Computed values

Task: estimate the r2SCAN result for CaYAl [P6$_3$/mmc, No. 194].
Answer: shear modulus 34.5 GPa, Young's modulus 82.5 GPa, Poisson ratio 0.19, density 3.14 g/cm³, hydrostatic bulk modulus 44.4 GPa and universal anisotropy index 0.07

Task: estimate the r2SCAN+rVV10 result for C$_3$H$_6$N$_8$Na$_2$O$_4$ [P-1, No. 2].
Answer: shear modulus 9.6 GPa, Young's modulus 25.8 GPa, Poisson ratio 0.34, density 1.86 g/cm³, hydrostatic bulk modulus 20.0 GPa and universal anisotropy index 6.0

Task: estimate the r2SCAN+rVV10 result for Sn$_2$As$_2$Te$_5$ [P-3m1, No. 164].
Answer: shear modulus 26.9 GPa, Young's modulus 65.8 GPa, Poisson ratio 0.22, density 6.42 g/cm³, hydrostatic bulk modulus 37.3 GPa and universal anisotropy index 2.4

Task: estimate the r2SCAN+rVV10 result for Ca5Sn2Te2 [Cmce].
Answer: shear modulus 28.3 GPa, Young's modulus 69.3 GPa, Poisson ratio 0.23, density 4.22 g/cm³, hydrostatic bulk modulus 42.0 GPa and universal anisotropy index 0.11

Q: What does r2SCAN+rVV10 give for TaTe$_3$ [P2$_1$/m, No. 11]?
A: The shear modulus is 17.3 GPa, the Young's modulus is 43.6 GPa, the Poisson ratio is 0.26, the density is 8.28 g/cm³, the hydrostatic bulk modulus is 26.3 GPa and the universal anisotropy index is 1.7.

Task: estimate the r2SCAN result for Y$_3$PtCu$_3$ [Imm2, No. 44].
Answer: shear modulus 18.9 GPa, Young's modulus 52.5 GPa, Poisson ratio 0.39, density 7.45 g/cm³, hydrostatic bulk modulus 80.9 GPa and universal anisotropy index 0.31

Task: estimate the r2SCAN+rVV10 result for C$_{24}$H$_{24}$N$_2$O$_8$ [P-1, No. 2].
Answer: shear modulus 4.6 GPa, Young's modulus 12.1 GPa, Poisson ratio 0.32, density 1.51 g/cm³, hydrostatic bulk modulus 9.6 GPa and universal anisotropy index 4.2

Task: estimate the r2SCAN result for Pt$_2$Ag$_3$Au [P-3m1, No. 164].
Answer: shear modulus 47.8 GPa, Young's modulus 131 GPa, Poisson ratio 0.37, density 15.4 g/cm³, hydrostatic bulk modulus 162 GPa and universal anisotropy index 1.4

Q: What does r2SCAN give for Sc$_4$PS$_2$ [Cmcm, No. 63]?
A: The shear modulus is 50.2 GPa, the Young's modulus is 129 GPa, the Poisson ratio is 0.29, the density is 3.49 g/cm³, the hydrostatic bulk modulus is 101 GPa and the universal anisotropy index is 0.59.

Q: What does r2SCAN give for ScHfCoIr [F-43m]?
A: The shear modulus is 81.3 GPa, the Young's modulus is 210 GPa, the Poisson ratio is 0.29, the density is 11.9 g/cm³, the hydrostatic bulk modulus is 166 GPa and the universal anisotropy index is 0.02.

Task: estimate the r2SCAN result for NbNi$_5$ [F-43m, No. 216].
Answer: shear modulus 112 GPa, Young's modulus 289 GPa, Poisson ratio 0.29, density 9.21 g/cm³, hydrostatic bulk modulus 229 GPa and universal anisotropy index 0.03

Q: What does r2SCAN+U give for BaSr2CrF8 [P-1]?
A: The shear modulus is 25.2 GPa, the Young's modulus is 64.6 GPa, the Poisson ratio is 0.28, the density is 4.34 g/cm³, the hydrostatic bulk modulus is 49.1 GPa and the universal anisotropy index is 0.23.

Q: What does r2SCAN give for Sc8Ge3SiTe4 [R-3m]?
A: The shear modulus is 44.8 GPa, the Young's modulus is 111 GPa, the Poisson ratio is 0.24, the density is 4.97 g/cm³, the hydrostatic bulk modulus is 71.8 GPa and the universal anisotropy index is 0.50.

Task: estimate the r2SCAN+rVV10 result for Pb$_2$SiSe$_4$ [P2$_1$/c, No. 14].
Answer: shear modulus 11.6 GPa, Young's modulus 29.3 GPa, Poisson ratio 0.26, density 6.34 g/cm³, hydrostatic bulk modulus 20.2 GPa and universal anisotropy index 1.4

Q: What does r2SCAN+rVV10 give for PuAs [Fm-3m]?
A: The shear modulus is 46.7 GPa, the Young's modulus is 114 GPa, the Poisson ratio is 0.22, the density is 10.2 g/cm³, the hydrostatic bulk modulus is 68.1 GPa and the universal anisotropy index is 1.5.
Experiment gives it a density of 10.39 g/cm³ (NaCl type, X-ray density, X-ray diffraction) and a bulk modulus of 69 GPa.

Q: What does r2SCAN give for BiCuF$_6$ [R-3, No. 148]?
A: The shear modulus is 20.4 GPa, the Young's modulus is 44.3 GPa, the Poisson ratio is 0.08, the density is 5.60 g/cm³, the hydrostatic bulk modulus is 14.1 GPa and the universal anisotropy index is 6.1.